With r2SCAN meta-GGA, we obtain for LaTh3Al8 (Pmmn) a cell volume per atom of 24 Å³ per atom. Calculations on HfZr2WC4 (R-3m) with r2SCAN meta-GGA yield a cell volume per atom of 12 Å³ per atom. Calculations on HgTa2PS2 (P-6m2) with r2SCAN meta-GGA yield a cell volume per atom of 20 Å³ per atom. Calculations on Sc2FeSi (F-43m) with r2SCAN+rVV10 yield a cell volume per atom of 15 Å³ per atom. Calculations on CuMgAsO4 (Cmcm) with r2SCAN meta-GGA yield a cell volume per atom of 11 Å³ per atom. Calculations on Ni2AlTaO6 (R3) with r2SCAN+U yield a cell volume per atom of 10 Å³ per atom. Calculations on RbCuSi2 (Fd-3m) with r2SCAN meta-GGA yield a cell volume per atom of 24 Å³ per atom. With r2SCAN meta-GGA, we obtain for Bi2Hf31Ti11O88 (P1) a cell volume per atom of 11 Å³ per atom. With HSE06 hybrid DFT, we obtain for CdGa2P4H4 (I-4) a cell volume per atom of 18 Å³ per atom. With r2SCAN meta-GGA, we obtain for RbLi3(O2)2 (C2/m) a cell volume per atom of 16 Å³ per atom. With r2SCAN meta-GGA, we obtain for CsCu2VSe4 (Ama2) a cell volume per atom of 27 Å³ per atom. Calculations on Zr5Cd4PbB8 (R3m) with r2SCAN meta-GGA yield a cell volume per atom of 14 Å³ per atom. With HSE06 hybrid DFT, we obtain for Y2Ti3O7S2 (Cmc21) a cell volume per atom of 15 Å³ per atom. With r2SCAN meta-GGA, we obtain for TlCu6Pd25S14 (Cm) a cell volume per atom of 16 Å³ per atom. With optB86b-vdW, we obtain for WMo2Te6 (Cmcm) a cell volume per atom of 25 Å³ per atom. Calculations on SrLaAlGeO6 (I-4) with r2SCAN meta-GGA yield a cell volume per atom of 11 Å³ per atom. Calculations on BaZn3S4 (P3121) with r2SCAN+rVV10 yield a cell volume per atom of 22 Å³ per atom. Calculations on SrCaEr6Ir14Si14 (P4mm) with r2SCAN meta-GGA yield a cell volume per atom of 17 Å³ per atom. With r2SCAN meta-GGA, we obtain for CoIrGe2 (Pmn21) a cell volume per atom of 14 Å³ per atom. With HSE06 hybrid DFT, we obtain for CsPbF3 (Cmcm) a cell volume per atom of 24 Å³ per atom. Measurements on CsPbF3 (Pm-3m) find a volume of 21.77 Å³/atom (diffraction). Calculations on MgPt3 (R-3m) with r2SCAN+rVV10 yield a cell volume per atom of 17 Å³ per atom. In experiments on MgPt3 (P4/mmm), the volume is 14.00 Å³/atom (diffraction). Calculations on MnBeZn4In12Sn6Sb24 (P1) with r2SCAN+rVV10 yield a cell volume per atom of 33 Å³ per atom. Calculations on NaMgZnBeScSe5 (P1) with r2SCAN meta-GGA yield a cell volume per atom of 21 Å³ per atom. With HSEsol, we obtain for Y7Cu16Sc8AlTe32 (C2/m) a cell volume per atom of 26 Å³ per atom.